Computed values

[DFT (PBEsol)] As1 Hg1 Se2 in R-3m: mean atomic volume = 22.3 Å³ per atom
[SevenNet-l3i5+D3(BJ) (machine-learned potential)] O8 Si3 Sn1 in C2: B_0 = 17 GPa
[DFT (PBEsol)] O1 Os1 Sn1 in Pmn2_1, +1.2% (001) biaxial strain (remark: doubtful: the gap is so narrow that the bands may be inverted): average electron effective mass = 0.69 m_0
[DFT (PBE)] Cr1 Li1 Ru2 in Fm-3m, -0.5% (001) biaxial strain (remark: without LO-TO splitting): maximum zone-center phonon frequency (no LO-TO splitting) = 503 1/cm
[DFT (PBEsol)] cubic MoO3: electronic density of states at the Fermi level N(E_F) = 0.173 states/eV per atom, average Fermi velocity = 1.967 10⁵ m/s
[DFT (LDA)] Hf3 N8 Si3 in P-6: ΔH_f = -1.47 eV atom⁻¹
[DFT (PBEsol)] Heusler ScPd2In: calculated band gap E_g = 0.00 eV
[DFT (r2SCAN)] Al1 In1 N2 in P3m1, at 3 gigapascals: mean atomic volume = 12.7 Å³ per atom
[GFN1-xTB (tight binding)] Nb2 S3 Se1 in P-3m1, ordered P-3m1 structure with 5% unlike-atom pairs: mean atomic volume = 16.6 Å³ per atom
[PET-OMat-S (machine-learned potential)] I6 Rb2 W1 in Fm-3m: polycrystalline longitudinal elastic wave velocity v_l = 1.770 km/s, isotropic aggregate V_S = 0.999 km/s, Debye temperature from elastic wave velocities = 93.91 K
[DFT (PBE)] cadmoselite (CdSe): mean atomic volume = 29.8 Å³ per atom; vs experiment: volume = 28.05 Å³/atom (diffraction)
[PET-OMat-S (machine-learned potential)] Ti2CoCuSn2 in P3m1 (remark: without LO-TO splitting): maximum zone-center phonon frequency (no LO-TO splitting) = 240 1/cm
[DFT (PBEsol)] In2AlSbAs2 in P3m1: lattice parameter along the a axis = 4.311 Å, unit-cell parameter c = 10.59 Å, ρ = 5.147 g cm⁻³, average nearest-neighbor distance = 2.584 Å, min. As–1NN distance = 2.455 Å, longest As–X distance (X = first-shell neighbor) = 2.639 Å
[DFT (LDA)] hcp Mg in P6_3/mmc: DOS near E_F (about ±0.2 eV) = 0.381 states/eV per atom, average Fermi velocity = 10.15 10⁵ m/s
[RPBE+D3] Ga1 N1, +3% (0001) biaxial strain: elastic strain energy = 24.28 meV/atom, mean in-plane stress (negative in compression) = 10.53 GPa
[rev-vdW-DF2] Ge1 Sb2 Te4 in R3m: mean atomic volume = 31.2 Å³ per atom
[DFT (PBE)] Cr3Si-type Nb3Al, under uniaxial strain of -0.5% in the [110] direction (remark: doubtful: the cells may differ in a second way, such as a distortion that only some of them made, so their differences needn't come from the stated change): mean atomic volume = 17.5 Å³ per atom
[rSCAN] Sb2WO6 in Aea2 (remark: doubtful: it relaxed to a cell whose proportions differ from the given one's by over 8%): calculated E_g (direct) = 1.570 eV; vs experiment: Sb2WO6 (P-1): band gap = 2.38 eV (nanostructure, UV-vis absorption edge of a suspension)
[DFT (LDA)] MoC2 in P6222: ρ = 7.891 g cm⁻³, average nearest-neighbor distance = 2.113 Å, lattice parameter along the a axis = 4.028 Å, unit-cell parameter c = 5.390 Å, average distance from the C site to its 14 nearest neighbors = 2.378 Å
[GW (G0W0 from PBE)] Ga1 N2 Sc1 in P3m1, at 5 gigapascals: calculated band gap E_g = 3.22 eV
[GFN1-xTB (tight binding)] As1 Ga4 N3 in Cm: mean atomic volume = 15.4 Å³ per atom
[SevenNet-l3i5 (machine-learned potential)] Cu2 O4 Sn1 in Fd-3m: ΔH_f = -0.83 eV atom⁻¹
[PET-OMat-S (machine-learned potential)] S2 Se1 Sn3 in I4/mmm: ΔH_f = -0.42 eV atom⁻¹
[PBE+D3] 3C-SiC in F-43m (remark: doubtful: it includes the strain energy of another functional's geometry): energy relative to the P3m1 phase = -0.59 meV/atom